Computed values

Task: estimate the PBEsol result for a sheet of boron antimonide (BSb) (+2% biaxial strain in its plane).
Answer: lowest zone-centre optic mode frequency (negative when imaginary) 115.9 cm^-1

Task: estimate the PBE+D3(BJ) result for hexagonal La3AgSiS7 in P63 (-0.5% biaxial strain in the (0001) plane).
Answer: effective mass of electrons 0.97 m₀

Q: What does PBE0@PBE give for rhombohedral Ga2AlInO6 (gallium aluminum indium oxide) in R3 (at 6 GPa)?
A: The calculated VBM–CBM gap is 5.29 eV.

Task: estimate the LDA result for high quartz (silica).
Answer: volume 13.4 Å³/atom
In experiments on it, the volume is 13.23 Å³/atom (diffraction).

Q: What does PBEsol give for trigonal SnSi4C5 in P3m1 (-0.75% biaxial strain in the (0001) plane)?
A: The volume is 11.3 Å³/atom.

Task: estimate the LDA result for trigonal Sn2GeSe6 in P-31m (+1.2% biaxial strain in the (0001) plane).
Answer: calculated direct band gap 0.518 eV

Q: What does HSE06@PBE give for trigonal Sn3SiGe5C9 in P31m (+2% biaxial strain in the (0001) plane, other dimensions held)?
A: The calculated VBM–CBM gap is 2.08 eV.

Task: estimate the rVV10 result for orthorhombic Sn2BiTaO6 (tin bismuth tantalum oxide) in Pmm2.
Answer: ρ 7.069 g/cm3, mean distance to the closest neighbouring atom 2.081 Å, lattice parameter a 3.924 Å, lattice constant b 8.026 Å, lattice parameter c 5.395 Å and average nearest-neighbor distance at the 6-coordinate Sn site 2.579 Å

Task: estimate the PBEsol result for cubic rubidium copper trifluoride (on the lattice of RbMnF3).
Answer: mean density of states in a window of roughly ±0.4 eV centred on EF 0.368 states/eV per atom

Task: estimate the SevenNet-l3i5 (machine-learned potential) result for LuScSi2O7 in C2.
Answer: bulk modulus K 153 GPa

Q: What does r²SCAN give for B2 MgAg in Pm-3m?
A: The mean density of states in a window of roughly ±0.2 eV centred on EF is 0.275 states/eV per atom, the mean magnitude of the group velocity on the Fermi surface is 13.38 10⁵ m/s, the Hill-averaged shear modulus GH is 31.75 GPa, the isotropic Young's modulus in the Voigt–Reuss–Hill (VRH) scheme is 82.96 GPa, the single-crystal elastic constant C11 is 89.70 GPa and the single-crystal elastic constant C12 is 62.23 GPa.
Measurements on MgAg (Pm-3m) find a C11 of 84 GPa (B2, single crystal, 298 K) and a C12 of 56.35 GPa (beta', single crystal, 300 K).

Task: estimate the r²SCAN result for tetragonal KNb4O5F in P4/mmm (+5.4% shear strain between [100] and [001]).
Answer: mean density of states in a window of roughly ±0.4 eV centred on EF 0.205 states/eV per atom, E_strain 7.102 meV per atom and shearing stress 3.203 GPa